formula	space group	method	remark	result	experiment
Na2Pu2TiSe6	C2/m, No. 12	r2SCAN+rVV10	-	local magnetic moment on Pu 4.75 μ_B; local magnetic moment on Ti 0.22 μ_B	-
Mg14ZnSi	P-6m2, No. 187	DFT-r2SCAN	-	hyperbolic spectral bandwidth Δ(ħω) 0.00 eV; average interband dielectric loss factor ε″ over the 800–2500 nm band 83	-
Cs4Au7Sn2	R-3m, No. 166	DFT-r2SCAN	-	Au–Sn nearest-neighbor distance 2.65 Å; minimum Au–Au interatomic distance 2.78 Å; Cs–Au nearest-neighbor distance 3.64 Å	-
UAmO4	R-3m, No. 166	DFT-HSE06	-	computed energy band gap 1.98 eV	-
CsDyVBr6	P312, No. 149	DFT-HSE06	4f levels left out	computed energy band gap 4.09 eV	-
NaFe(PO4)F	Pbcn, No. 60	r2SCAN+U	-	mean Na Bader volume 9.1 Å3; mean Fe Bader volume 7.7 Å3; mean P Bader volume 2.8 Å3; mean O Bader volume 16.8 Å3; mean F Bader volume 13.6 Å3	-
NbTe2	P63/mmc, No. 194	r2SCAN+rVV10	-	average volume per atom 27.2 Å³/atom	NbTe2 (C2/m): volume 26.20 Å³/atom (diffraction)
Na2MnHfS4	P2/m, No. 10	DFT-HSE06	-	computed energy band gap 1.52 eV	-
CsOH·3H2O	P21/c, No. 14	r2SCAN+rVV10	-	electron effective mass m* 0.47 m0	-
Li3Mn2(HP2O7)(P2O7)	P1, No. 1	r2SCAN+U	-	electron effective mass at 13° from the normal to the ac plane 0.59 m0; electron mass 12° off the a-axis 0.63 m0; electron effective mass along a direction 6° from the reciprocal axis c* 0.75 m0	-
Rb4Ce3ThS8	R-3m, No. 166	r2SCAN+rVV10	-	Th–S nearest-neighbor distance 2.83 Å; Ce–S nearest-neighbor distance 2.88 Å; Rb–S nearest-neighbor distance 3.31 Å	-
CaAu4Sn	F-43m	DFT-r2SCAN	-	density of states at the Fermi energy including spin-orbit interaction 0.21 per eV per atom	-
CaScAlSiO6	P21/c, No. 14	r2SCAN shifted to the HSE06 gap	-	refractive index extrapolated to infinite wavelength 1.72; ε_inf 2.97; index of refraction n for 589 nm light 1.74; Δn(λ → ∞) 0.013; Δn at 589 nm 0.013; Abbe coefficient 60	-
PbSnI4	C2/m	r2SCAN+rVV10	-	electron effective mass m* 0.37 m0	-
Cs2TlAlH6	Fm-3m	r2SCAN shifted to the HSE06 gap + SOC	-	refractive index extrapolated to infinite wavelength 2.32; ε_inf 5.38; index of refraction n for 589 nm light 2.83; threshold energy for direct absorption of 1 per micrometer 2.06 eV; computed blueshift of the absorption onset from the bandgap 0.45 eV; threshold energy for direct absorption of 10 per micrometer 2.36 eV	-
NbV6Mo12	P-1, No. 2	DFT-r2SCAN	-	V–Mo nearest-neighbor distance 2.62 Å; minimum Mo–Mo interatomic distance 2.66 Å; Nb–Mo nearest-neighbor distance 2.71 Å	-